PBEsol+SOC gives ErAuAg4 (F-43m) (remark: not the ground state) an average DOS within approximately ±0.2 eV of the Fermi level of 1.597 states/eV per atom, a maximum local spin moment of 2.300 μ_B and a maximum absolute m<sub>orb</sub> over all atomic sites of 3.411 μ_B.
PBEsol predicts that NiAs-type aluminum arsenide (P6<sub>3</sub>/mmc) (-2% [0001] uniaxial strain) has an average DOS within approximately ±0.2 eV of the Fermi level of 0.172 states/eV per atom, a mean magnitude of the group velocity on the Fermi surface of 7.325 10⁵ m/s, an E<sub>strain</sub> of 1.954 meV per atom and a uniaxial stress (+ tensile, − compressive) of -2.121 GPa.
r2SCAN predicts that BaAuGa2 (Cmcm) has an average DOS within approximately ±0.2 eV of the Fermi level of 0.388 states/eV per atom, a G<sub>Hill</sub> of 21.59 GPa, a Young's modulus (Voigt–Reuss–Hill average) of 56.97 GPa, a ν (Hill average) of 0.319, a polycrystalline longitudinal elastic wave velocity v<sub>l</sub> of 3.202 km/s and a speed of sound (shear waves, polycrystal) of 1.650 km/s.
revTPSS gives Ge7Si2C (R3m) (at 12 GPa) an average DOS within approximately ±0.2 eV of the Fermi level of 0.106 states/eV per atom.
BEEF-vdW gives HfTa<sub>3</sub> (Fm-3m) an average DOS within approximately ±0.2 eV of the Fermi level of 1.577 states/eV per atom and a mean magnitude of the group velocity on the Fermi surface of 4.546 10⁵ m/s.
BEEF-vdW gives Y<sub>2</sub>Ru<sub>3</sub>Li (R-3m) an average DOS within approximately ±0.2 eV of the Fermi level of 1.170 states/eV per atom.
r2SCAN+rVV10 predicts that IrZrTe<sub>4</sub> (P2/m) has an average DOS within approximately ±0.2 eV of the Fermi level of 0.413 states/eV per atom, a G<sub>Hill</sub> of 13.45 GPa, a Young's modulus (Voigt–Reuss–Hill average) of 35.02 GPa, a ν (Hill average) of 0.302, a polycrystalline longitudinal elastic wave velocity v<sub>l</sub> of 2.466 km/s and a speed of sound (shear waves, polycrystal) of 1.313 km/s.
LDA predicts that MnRh5 (Cmmm) has an average DOS within approximately ±0.2 eV of the Fermi level of 1.208 states/eV per atom, a spin polarisation near the Fermi level of 22.69 % and a maximum local spin moment of 2.780 μ_B.
LAK gives MnGaAl (P4<sub>2</sub>/mmc) an average DOS within approximately ±0.2 eV of the Fermi level of 0.437 states/eV per atom, a spin polarisation near the Fermi level of -26.61 % and a maximum local spin moment of 2.528 μ_B.
HLE17 gives triiron nitride (P-6m2) an average DOS within approximately ±0.2 eV of the Fermi level of 0.992 states/eV per atom, a mean magnitude of the group velocity on the Fermi surface of 1.846 10⁵ m/s, a spin polarisation near the Fermi level of -77.33 % and a maximum local spin moment of 2.789 μ_B. In the lab, Fe3N (P6322) shows an ordered moment of 2 μB (powder, for Fe, SQUID magnetometry).
MS1 gives RuAgP (F-43m) an average DOS within approximately ±0.2 eV of the Fermi level of 0.513 states/eV per atom and a mean magnitude of the group velocity on the Fermi surface of 5.843 10⁵ m/s.
LDA gives Ni<sub>5</sub>AlSe<sub>2</sub> (I4/mmm) (+2.25% (001) biaxial strain) an average DOS within approximately ±0.2 eV of the Fermi level of 0.563 states/eV per atom, an E<sub>strain</sub> of 7.338 meV per atom and a mean in-plane stress (negative in compression) of 3.524 GPa.
PBEsol gives NpFe<sub>2</sub>Si<sub>2</sub> (I4/mmm) an average DOS within approximately ±0.2 eV of the Fermi level of 2.162 states/eV per atom, a spin polarisation near the Fermi level of 71.17 % and a maximum local spin moment of 3.069 μ_B.
LDA gives TaRuFe2 (P4/mmm) an average DOS within approximately ±0.2 eV of the Fermi level of 1.291 states/eV per atom, a mean magnitude of the group velocity on the Fermi surface of 3.419 10⁵ m/s, a spin polarisation near the Fermi level of -28.08 % and a maximum local spin moment of 0.853 μ_B.
HISS gives VCu<sub>8</sub> (I4/mmm) (remark: not the ground state) an average DOS within approximately ±0.2 eV of the Fermi level of 0.248 states/eV per atom, a spin polarisation near the Fermi level of -3.07 % and a maximum local spin moment of 2.433 μ_B.
PBEsol gives Cs2NaVI6 (P-3m1) (+4.5% shear strain between [1-100] and [0001]) (remark: doubtful: the average over energy may be far from the value at the Fermi level itself, and can even change the other way) an average DOS within approximately ±0.2 eV of the Fermi level of 0.705 states/eV per atom.
optPBE-vdW gives PbO2 (I41/amd) (+2% biaxial strain in the (100) plane) an average DOS within approximately ±0.2 eV of the Fermi level of 0.695 states/eV per atom, an E<sub>strain</sub> of 6.084 meV per atom and a mean in-plane stress (negative in compression) of 2.912 GPa.
PBEsol gives Pd<sub>4</sub>AuCuSn<sub>2</sub> (Pmmm) (-3% (001) biaxial strain) an average DOS within approximately ±0.2 eV of the Fermi level of 0.523 states/eV per atom, an E<sub>strain</sub> of 17.03 meV per atom and a mean in-plane stress (negative in compression) of -6.299 GPa.
LDA predicts that Sc<sub>3</sub>Sn (Pm-3m) has an average DOS within approximately ±0.2 eV of the Fermi level of 1.865 states/eV per atom, a mean magnitude of the group velocity on the Fermi surface of 1.804 10⁵ m/s, a G<sub>Hill</sub> of 36.37 GPa, a Young's modulus (Voigt–Reuss–Hill average) of 94.10 GPa, a single-crystal elastic constant C11 of 109.2 GPa and a single-crystal elastic constant C12 of 59.49 GPa.
r2SCAN gives HfFeAuSi<sub>2</sub> (I-4m2) an average DOS within approximately ±0.2 eV of the Fermi level of 0.510 states/eV per atom, a G<sub>Hill</sub> of 77.70 GPa, a Young's modulus (Voigt–Reuss–Hill average) of 204.7 GPa, a single-crystal elastic constant C11 of 271.7 GPa, a single-crystal elastic constant C12 of 148.4 GPa and a single-crystal elastic constant C13 of 127.9 GPa.
MGGAC gives Pt2Si3 (P-3m1) an average DOS within approximately ±0.2 eV of the Fermi level of 0.391 states/eV per atom.
SCAN gives ordered ScTe<sub>0.75</sub>Se<sub>0.25</sub> (Cmmm) an average DOS within approximately ±0.2 eV of the Fermi level of 0.619 states/eV per atom.
LDA gives ScPdCu<sub>3</sub>Ni (R3m) (+1.5% (0001) biaxial strain) an average DOS within approximately ±0.2 eV of the Fermi level of 0.469 states/eV per atom.
r2SCAN gives ordered InP<sub>0.4</sub>Sb<sub>0.6</sub> (Immm) (shear strain of +1.12% between the [100] and [001] directions) an average DOS within approximately ±0.2 eV of the Fermi level of 0.505 states/eV per atom, an E<sub>strain</sub> of 0.281 meV per atom and a shear stress τ of 0.328 GPa.